Compound  Symmetry  Case  Theory  Remark  Result  observed
CuAu-ordered CuInS₂  -  biaxially strained by +1.5% in the (110) plane  LC-ωPBE  -  calculated smallest valence-to-conduction band gap at the same k-point 6.187 eV; strain energy per atom 2.290 meV/atom; average in-plane stress (tensile positive) 1.170 GPa  unstrained CuInS2 (I-42d): band gap 1.55 eV (bulk)
LiTiCu₄  F4̄3m, #216  at the lattice parameters of LiZrCu₄  r2SCAN meta-GGA  -  average nearest-neighbor distance ⟨dNN⟩ 2.582 Å; average distance from the Ti site to its 16 nearest neighbors 2.899 Å  -
PbSe₂  Pa3̄, #205  ε_biax = +2.4% in the (111) plane, all other strains zero  HSE06 hybrid DFT  without LO-TO splitting  highest-frequency Γ mode without LO–TO splitting 277 cm^-1  -
Lu₃ScZn₂In₂  I4mm, #107  -  rev-vdW-DF2  doubtful: it includes the strain energy of another functional's geometry  E_f -0.40 eV/atom  -
ScAlN₂  P4̄m2, #115  P = 3 GPa  PET-MAD-S 1.6 (machine-learned potential)  -  average lattice thermal conductivity at room temperature 93.44 W/m·K; in-plane (⊥ c) lattice thermal conductivity at room temperature 105.9 W/m·K; lattice thermal conductivity in the c direction at room temperature 68.56 W/m·K; κl,avg (300 K, no isotope scattering) 93.51 W/m·K  -
YLu₃Sb₂Se₂  Cm, #8  at the lattice parameters of YLu₃Sb₂Te₂  HSE06 hybrid DFT  -  density of states within about 0.2 eV of the Fermi energy 0.388 states/eV per atom  -
Pb₃In₂O₅Se  P4/mmm, #123  -  HSE12s  -  volume per atom 17.0 Å^3/atom  -
Cd₂Be₄SOTe₄  C2, #5  -  DFT (PBEsol)  -  E_f -0.54 eV/atom  -
Ga₂Al₃N₅  R3m, #160  biaxially strained by -1.2% in the (0001) plane  DFT-LDA  -  calculated electronic band gap 3.01 eV  Al0.6Ga0.4N (alloy, wurtzite, P63mc): band gap 4.72 eV (film, 295 K, optical transmission)
YScNi₄Ga₂  P6̄m2, #187  -  SOGGA  -  density of states within about 0.2 eV of the Fermi energy 0.630 states/eV per atom  -
Ag₅Sn  P6̄2m, #189  biaxially strained by +2% in the (0001) plane  HSE06 hybrid DFT  without LO-TO splitting  highest-frequency Γ mode without LO–TO splitting 152 cm^-1  -
CuNb₂O₆  P1̄, #2  -  MACE-MPA-0 (machine-learned potential)  not the ground state  E_f -2.23 eV/atom  -